tetragonal B$_4$P$_2$NSb (P$\bar{4}$m2) | HISS | lowest optical phonon frequency at Γ (imaginary shown as negative): -199.0 cm⁻¹
tetragonal Cu$_4$Sn (I4/m), +0.8% biaxial strain in the (001) plane | r2SCAN meta-GGA | density of states within about 0.2 eV of the Fermi energy: 0.243 states/eV per atom | elastic strain energy: 0.500 meV per atom | half-trace of the in-plane stress tensor (compression negative): 0.548 GPa
monoclinic TeBr$_3$ (Cm), at 1 GPa | rVV10 (remark: without LO-TO splitting) | highest Γ-point phonon frequency: 210 cm⁻¹
LaGeAl3 (I4mm) | r2SCAN+SOC | density of states within about 0.2 eV of the Fermi energy: 0.326 states/eV per atom
cubic Sr$_6$SnPbNF (F$\bar{4}$3m) | DFT (PBEsol) | bulk modulus: 40 GPa
tetragonal Zn$_2$Y$_6$Ga$_3$Si (I4mm), on the lattice of Mg2Y6Ga3Si | HSE12+SOC | density of states within about 0.4 eV of the Fermi energy: 0.391 states/eV per atom
HfPd3 (Pm-3m) | DFT-LDA | volume: 15.1 Å³ per atom [measured: HfPd3 (P63/mmc): volume 15.57 Å³/atom (diffraction)]
tetragonal MgCd$_2$Sn (P4/mmm), on the lattice of MgAg2Sn | HSE06 hybrid DFT | lowest optical phonon frequency at Γ (imaginary shown as negative): 81.21 cm⁻¹
LiRbS (P42/mmc) | PBEsol+D3 | computed lowest direct band-gap energy E$_{dir}$: 2.060 eV
tetragonal CsRbOsO$_4$ (I$\bar{4}$) | DFT (PBEsol) | volume: 26.3 Å³ per atom
tetragonal Ni$_2$CuAl (I4/mmm) | HSE06 hybrid DFT (remark: without LO-TO splitting) | highest Γ-point phonon frequency: 317 cm⁻¹
tetragonal PtPdCuSn (I$\bar{4}$m2) | DFT-LDA | E$_{form}$: -0.40 eV/atom